PBEsol run on chalcopyrite CdGeAs2 [I-42d], (110) surface, 4.2 Å film finished: calculated band gap = 0.97 eV; vs experimental value: bulk CdGeAs2 (I-42d): band gap 0.57 eV
PET-OMat-S (machine-learned potential) run on CoNaF4 [Cmmm, no. 65] finished: volume = 13.1 Å³ per atom
PBE run on Ag2Li (0001) [P-3m1, no. 164], 13.7 Å film finished: work function = 3.99 eV
PBEsol+D3 run on GeSi2N4 (010) [P2_1/m, no. 11], 7.4 Å film finished: ionization energy = 5.76 eV
PBE+D3(BJ) run on ZrCl [R-3m], sheet, 1 layer finished: calculated band gap = 0.00 eV
PBE run on tin disulfide (110) [I-42d, no. 122], 12.2 Å film finished: calculated band gap = 1.52 eV; vs experimental value: bulk SnS2 (P-3m1): band gap 2.34 eV (indirect absorption edge at 5-300 K)
PBE run on ZnSn2O5 [Cmcm] finished: formation energy = -1.50 eV per atom
r2SCAN run on CdZnO2 [P4/mmm, no. 123] finished: elastic Debye temperature = 418.5 K
PBE run on wurtzite magnesium telluride (10-10), 8.0 Å film finished: surface energy = 0.28 J/m²
PBEsol run on Bi5AlGa4 [Cm, no. 8], germanium replacing gallium (site 1 of 2), 1 in 12 finished: density of states within about 0.4 eV of the Fermi level = 0.140 states/eV per atom
PBE run on ZrO2 [P42/nmc], Nb substituting for Zr, 1 in 8 finished: net spin moment of the cell = 1 μB, largest spin moment on one atom = 0.726 μB
rSCAN run on rock-salt MgSe [Fm-3m], (001) surface, 10.9 Å film finished: calculated smallest direct gap = 2.969 eV; vs experimental value: bulk MgSe (zinc blende, F-43m): band gap 4.05 eV (300 K)
PET-OMat-S+D3(BJ) (machine-learned potential) run on Mo2TeS3 [Cm, no. 8] (remark: without LO-TO splitting) finished: highest zone-center phonon = 443 cm⁻¹
r2SCAN run on CoScSi (010) [Pnma, no. 62], 6.0 Å film finished: work function = 4.07 eV
PBE run on Ca2SnO4 [Pbam], Bi substituting for Sn, 1 in 4 finished: calculated widest gap near the Fermi level = 1.365 eV, calculated gap between filled and empty levels = 0.000 eV; vs experimental value: undoped Ca2SnO4 (Pbam): band gap 5.05 eV
PBE+D3(BJ) run on WCu2S2Se2 [Fmm2, no. 42], 2D sheet, 1 layer (remark: doubtful) finished: electron affinity = 3.85 eV
PBE run on CaSrPBr [P4/mmm, no. 123] finished: volume = 28.9 Å³ per atom
SevenNet-0+D3(BJ) (machine-learned potential) run on scandium aluminate [R3c, no. 161] finished: volume = 9.8 Å³ per atom; vs experimental value: ScAlO3 (Pnma): volume 9.30 Å³/atom (283 K, diffraction)
PBEsol run on Na2PdC2 [P-3m1], (11-20) surface, 8.9 Å film finished: calculated band gap = 0.60 eV; vs experimental value: bulk Na2PdC2 (P-3m1): smallest direct gap 2.09 eV (powder, diffuse reflectance)
PBE run on AlGa5N6 [P31m, no. 157], neutral gallium vacancy (site 2 of 2), 36-atom cell, from the pure elements (remark: doubtful) finished: formation energy = 6.98 eV
PET-OMat-S+D3(BJ) (machine-learned potential) run on luzonite AlGa3As4 [P-43m] finished: volume = 22.9 Å³ per atom
PBEsol run on Ga2Al3P2As3 [Imm2] finished: lowest optical phonon at the zone centre (negative if imaginary) = 65.15 cm⁻¹
PBE run on Ti4CN3 [R-3m], (11-20) surface, 4.5 Å film finished: calculated band gap = 0.00 eV
r2SCAN+D3(BJ) run on cadmium chloride [R-3m, no. 166], 2D sheet, 5 layers finished: cleavage energy = 0.20 J/m²